Within HSE06, Li2WO4 [#15] is found to have a calculated E_g of 6.60 eV. In the lab, Li2WO4 (R-3) shows an optical gap of 3.5 eV (indirect allowed Tauc fit, UV-Vis Kubelka-Munk Tauc plot).

Within r²SCAN+rVV10, Ca2SbCl [I41/amd] is found to have a mass per unit volume of 3.38 g/cm³, an energy relative to competing phases of 73 meV atom⁻¹ and an E_coh per atom of 3.93 eV/atom.

CsAuF6 [F-43m] was studied in r²SCAN, where its V/N equals 23.6 Å³/atom.

Within r²SCAN, KNbO3 [#46] is found to have a formation energy from the elements of -2.72 eV/atom. In the lab, KNbO3 (orthorhombic perovskite, Amm2) shows a formation enthalpy of -1336 kJ/mol (powder, 298 K, oxide melt solution calorimetry with thermochemical cycle).

Within r²SCAN, Na2ZrBr6 [#162] is found to have a magnetization M of 0.00 μB per atom.

Li6MgPb2 [P3m1] was studied in r²SCAN, where its mass per unit volume equals 4.63 g/cm³, its energy relative to competing phases equals -4 meV atom⁻¹, its E_coh per atom equals 2.23 eV/atom and its density of states at the Fermi level equals 0.13 per eV per atom.

Within r²SCAN, CaTe2 [#205] is found to have a magnetization M of 0.00 μB per atom.

Within HSE06, K2PtBr6 [#14] is found to have a calculated smallest direct band-gap energy E_g,dir of 2.38 eV.

Within PBE, UMo4Ir15 [#166] (compare: mixture) is found to have a volume per atom (PBE) of 15.04 Å³/atom and a PBE formation energy of -0.364 eV/atom.

TlAuS2 [#63] was studied in r²SCAN+rVV10, where its formation energy from the elements equals -0.14 eV/atom.

Li7N2Cl [#8] was studied in r²SCANh, where its magnetization M equals 0.00 μB per atom.

RhTeI [#186] was studied in vdW-DF-cx, where its magnetization M equals 0.00 μB per atom.